First-principles data

formula	space group	measured	method	V/N [Å3/atom]
IrSiP	Pmn21	-	DFT-r2SCAN	15.2
tetragonal Tl3BaCl5	I4/mmm, #139	-	r²SCAN+rVV10	29.3
Mg(NO3)2·2H2O	P21/c	-	r²SCAN+rVV10	9.3
monoclinic Na3TaO4	C2/c, #15	-	DFT-r2SCAN	11.9
Ta2S3	P-31m	-	DFT-r2SCAN	18.0
monoclinic MgCr2O2Cl4	P2_1/c, #14	-	r²SCAN+rVV10	18.7
orthorhombic Ba3AlS4Cl	Pnma, #62	volume 27.31 Å³/atom (296 K, diffraction)	r²SCAN+rVV10	27.4
tetragonal Li4UO5	I4/m, #87	-	DFT-r2SCAN	9.9
cubic Ba2PaPuO6	Fm-3m, #225	-	DFT-r2SCAN	17.9
tetragonal K4NaTe3	I4/m, #87	-	r²SCAN+rVV10	34.7
Ni(NH3)2Cl2	Imm2	-	r²SCAN+rVV10	9.8
hexagonal CsLi3F4	P-62c, #190	-	DFT-PBE	16.1
monoclinic ZrSiP2N6	C2/c, #15	-	DFT-r2SCAN	9.5
hexagonal Ta2GeC	P6_3/mmc, #194	-	DFT-PBE	14.3
triclinic HS2O3Cl3	P-1, #2	-	r²SCAN+D4	18.0
orthorhombic CdZnNCl	Pnma, #62	-	DFT-r2SCAN	20.0
Pd3Pb2S2	Cmcm	-	DFT-r2SCAN	21.0
Cs7Fe2F11	Cmmm	-	r²SCAN+U	22.0
Lu2Mo2C3	C2/m	-	DFT-r2SCAN	14.0
YAlO3	Pnma	YAlO3 (P63/mmc): volume 12.34 Å³/atom (diffraction)	r²SCAN+rVV10	10.1
monoclinic Co4O(PO4)2Cl	Cc, #9	-	r²SCAN+U	12.5
Pd9Cu7	Pm-3m	-	DFT-r2SCAN	13.5
monoclinic CuFe2O2F4	P2_1/c, #14	-	DFT-r2SCAN	11.1
LaBi2O4Cl	P4/mmm	-	DFT-PBE	18.4